Computed values

KLiS2Sn (space group C2/m), at 1 GPa / PET-MAD-S 1.6+D3(BJ) (machine-learned potential) / lowest Γ-point phonon frequency excluding acoustic modes (imaginary reported as negative) 33.02 cm⁻¹
SiC (silicon carbide) (space group Imm2), -0.8% biaxial strain in the (100) plane / Tersoff (force field) (remark: doubtful: it relaxed to a cell whose proportions differ from the given one's by over 8%) / mean atomic volume 10 A^3/atom [measured: unstrained SiC (R3m): volume = 10.35 Å³/atom (diffraction)]
AlAuMo (space group I4mm), on the lattice of NbAuAl / WC / near-Fermi-level density of states (DOS, window half-width ≈ 0.2 eV) 0.949 states/eV per atom / average v_F 2.944 10⁵ m/s
chalcopyrite copper aluminum ditelluride, +3% biaxial strain in the (100) plane, other dimensions held / r2SCAN meta-GGA / lowest Γ-point phonon frequency excluding acoustic modes (imaginary reported as negative) 63.58 cm⁻¹
NTiV2 (space group P4/nmm) / DFT (PBEsol) / K_0 229 GPa
NTi2Zn MAX phase / PBEsol+DMFT / largest persistent d-electron local moment in the paramagnet 0.103 μB / largest instantaneous d-shell moment m_inst 1.574 μB / m*/m_band 1.186
TiW (space group P21/m) / r2SCAN meta-GGA / ρ(300 K) 24 micro-ohm cm
GaIn3O12Sc4 (space group P-1) / optB88-vdW (remark: doubtful: it includes the strain energy of another functional's geometry) / E_form -2.8 eV atom⁻¹
Ge2I6Sr (space group C2/m) / SCAN / m_e* 0.47 m_0
NaY2AgSe4 (space group P2/m), -3% uniaxial strain along [010] / HSE06 hybrid DFT / lowest Γ-point phonon frequency excluding acoustic modes (imaginary reported as negative) 10.39 cm⁻¹
Al3CuRh2 (space group P3m1) / HSE06 hybrid DFT / calculated band gap E_g 0.0 eV
Pt7Ni2 (space group P-31m), at 2.5 GPa / DFT (PBEsol) / near-Fermi-level density of states (DOS, window half-width ≈ 0.2 eV) 1.575 states/eV per atom / spin polarisation near the Fermi level -39.35 % / maximum local spin moment 0.860 μB